formula	symmetry	case	theory	theoretical smallest direct gap [eV]	lab value
α-GeS	-	+3% equibiaxial strain in (100)	PBE0	2.902	unstrained GeS (Pnma): smallest direct gap 1.6 eV (single crystal, room-temperature absorption)
Hf₃ZrO₈	#115	-2% equibiaxial strain in (100)	HSE06@PBE	6.332	-
ScGaN₂	#156	-	DFT-LDA	2.377	-
3C-SiC	-	-2% equibiaxial strain in (111)	HSE06@PBE	5.636	unstrained SiC (cubic, F-43m): smallest direct gap 6.0 eV (300 K)
ScAlO3	R3c	-3.6% uniaxial strain along [0001]	GW (G0W0 from PBE)	7.224	-
MgGe₂TiO₅	#156	-	optB88-vdW+U	0.599	-
Li₅PS₄Cl₂	#38	-	PBE0@PBE	4.662	-
GeSi₅	#51	[010] axis strained by -2.4%, remaining dimensions unchanged	GGA-PBEsol	0.248	-
LiBaGaP2	I-4m2	-1% uniaxial strain along [001]	WC	0.315	-
Pb5SSe2Te2	R3m	-	HSE	0.840	-
In₂GaAl₃N₆	#156	-	rSCAN	2.988	-
zinc blende AlAs	-	-0.8% equibiaxial strain in (110)	PBE0@PBE	3.509	unstrained AlAs (F-43m): smallest direct gap 3.1 eV (0 K, at zone centre)